Computed values

With DFT-HSE06, we obtain for Ca2InBi5 (I4/mmm) a volume of 30 Å³ per atom.
With DFT-PBEsol, we obtain for Nb3 Ru5 Ti2 (P4/mmm) a bulk modulus of 247 GPa.
Calculations on HfTi2Ga4 (Immm) (at 4 GPa) with DFT-HSE06 yield a density of states within about 0.2 eV of the Fermi level of 0.342 states/eV per atom.
Calculations on Bi1 Na2 Te4 Y1 (P2/m) with DFT-r2SCAN yield a computed smallest direct gap of 1.843 eV.
Calculations on Ti2GeN (P63/mmc) with SevenNet-l3i5 (machine-learned potential) yield a volume of 13 Å³ per atom.
Calculations on B-type Sc2O3 (C2/m) with PET-MAD-S 1.6 (machine-learned potential) yield a volume of 11 Å³ per atom. In the lab, Sc2O3 (Ia-3) shows a volume of 11.89 Å³/atom (296 K, diffraction).
With MACE-MPA-0 (machine-learned potential), we obtain for F6 Mn1 Ti1 (R-3) a volume of 16 Å³ per atom.
With DFT-r2SCAN, we obtain for Cu5 Ir1 (P4/mmm) a density of 11.69 g/cm³, a mean distance to the nearest neighbour of 2.531 Å, a lattice constant a of 2.617 Å, a lattice constant c of 10.58 Å and a mean distance from the Cu site to its 12 nearest neighbours of 2.566 Å.
Calculations on Ti3Ni (I4/mmm) with DFT (LDA) yield a density of states within about 0.2 eV of the Fermi level of 1.454 states/eV per atom.
With SOGGA11, we obtain for Cd4 Pb1 Pd6 Sn1 (C2/m) (remark: doubtful: it includes the strain energy of another functional's geometry) a formation energy of -0.4 eV per atom.
Calculations on Ga1 O2 S1 Sb1 (P4mm) with DFT (LDA) (remark: without LO-TO splitting) yield a highest zone-center phonon of 542 cm⁻¹.
Calculations on Pd1 Rh1 V6 (Pm-3) with DFT-HSE06 yield a volume of 13 Å³ per atom.